Computed values

Within PBEsol, a (100)-oriented surface of VMnO$_4$ [Cmmm] (6.3 Å slab) is found to have a magnetic moment per atom of 0.6 μB per atom.
Within r²SCAN, a (001) film of Cu (about 7 Å thick, with Co for the outermost Cu) is found to have a magnetic moment per atom of 1.0 μB per atom.
AuH$_4$CoO$_4$ [P$\bar{1}$] was studied in HSE06, where its magnetic moment per atom equals 0.3 μB per atom.
A film, in (100) orientation, of AlMn$_2$Sb (film thickness ~10 Å, plane indexed on the ordered lattice, Bi replacing the outermost Sb atoms) was studied in PBE, where its magnetic moment per atom equals 1.4 μB per atom.
Within BLYP, Fe$_2$SeTe [P$\bar{6}$m2] is found to have a magnetic moment per atom of 0.8 μB per atom.
Within PBEsol, the (100) surface of Pd2Ni3 [C2/m] (3.7 Å film) is found to have a magnetic moment per atom of 0.6 μB per atom.
Within optB88-vdW, a (110)-oriented surface of B2 RhFe (8.5 Å slab) is found to have a magnetic moment per atom of 2.1 μB per atom.
Within WC, CoMnP [Pnma] is found to have a magnetic moment per atom of 1.0 μB per atom. When it is measured, the net moment is 1.01 μB/atom (from the magnetisation).
Within PBEsol, a (110)-oriented surface of NiFeMn [I4mm] (6.9 Å slab) is found to have a magnetic moment per atom of 1.4 μB per atom.
TaFeO$_4$ [Cmcm] was studied in PBE, where its magnetic moment per atom equals 0.8 μB per atom.
calcite-type VBO$_3$ was studied in SCAN, where its magnetic moment per atom equals 0.4 μB per atom. In experiments on VBO3 (R-3c), the saturation moment per atom is 0.362 μB (single crystal, static magnetisation).
A film, in (110) orientation, of Fe (about 14 Å thick, with ruthenium in place of the outermost iron) was studied in PBEsol, where its magnetic moment per atom equals 1.6 μB per atom.
A film, in (111) orientation, of GaFe$_3$ (ca. 8 Å thick) was studied in r2SCAN+rVV10, where its magnetic moment per atom equals 1.9 μB per atom.
Within PBEsol, Ni$_4$CdZnO$_8$ [F$\bar{4}$3m] is found to have a magnetic moment per atom of 0.3 μB per atom.
Within PBE, a (100)-oriented surface of FeLiAs [P4/nmm] (5.7 Å slab) is found to have a magnetic moment per atom of 0.5 μB per atom.
Within PBE, RhCo [R-3m] is found to have a magnetic moment per atom of 1.2 μB per atom.
Within PBE, a (001) film of TiSe (about 9 Å thick, with S for the outermost Se) is found to have a magnetic moment per atom of 0.3 μB per atom.
The (001) surface of NiFe [Cccm] (6.2 Å film) was studied in PBE, where its magnetic moment per atom equals 1.7 μB per atom.
Mn$_2$SiGe [P2$_1$] was studied in LDA, where its magnetic moment per atom equals 0.5 μB per atom. In experiments on MnSi0.5Ge0.5 (alloy, B20 cubic chiral, P213), the saturation moment per atom is 0.5 μB (high-field magnetization).
A (11$\bar{2}$0)-oriented surface of FeCo [P$\bar{6}$m2] (5.0 Å slab) was studied in PBE, where its magnetic moment per atom equals 2.3 μB per atom.
A (110)-oriented surface of L10 GaMn [P4/mmm] (7.6 Å slab) was studied in PBE, where its magnetic moment per atom equals 1.3 μB per atom.
Within LDA, a (11-20) film of ZrWC2 (about 9 Å thick (on the ordered crystal's own axes), with Ti for the outermost W) is found to have a magnetic moment per atom of 0.0 μB per atom.
A (110)-oriented surface of Au$_4$Cr [I4/m] (9.3 Å slab) was studied in RPBE, where its magnetic moment per atom equals 0.8 μB per atom.
A sheet of MnPtSe3S was studied in LDA, where its magnetic moment per atom equals 0.5 μB per atom.
A (110)-oriented surface of AlFeCo$_2$ [Fm$\bar{3}$m] (8.0 Å slab) was studied in PBEsol, where its magnetic moment per atom equals 1.2 μB per atom.
A (001)-oriented surface of CoRuSi$_2$ [P2$_1$] (13.7 Å slab) was studied in PBE, where its magnetic moment per atom equals 0.1 μB per atom.
VPtSSe3 [Pm] was studied in PBE+D3(BJ), where its magnetic moment per atom equals 0.2 μB per atom.
Within r2SCAN+rVV10, AlMnCrSb [P2$_1$] is found to have a magnetic moment per atom of 1.3 μB per atom.
Within PW91, a film, in (001) orientation, of Co (about 12 Å thick, with copper in place of the outermost cobalt) is found to have a magnetic moment per atom of 1.2 μB per atom.
Within r2SCAN+rVV10, MoV$_2$TaO$_6$ [R3] is found to have a magnetic moment per atom of 0.3 μB per atom.
Within PBEsol, RhBaSrO$_4$ [I4mm] (remark: doubtful) is found to have a magnetic moment per atom of 0.1 μB per atom.
MoMnO$_4$ [P2/c] was studied in HSE06 (remark: not the ground state), where its magnetic moment per atom equals 0.5 μB per atom.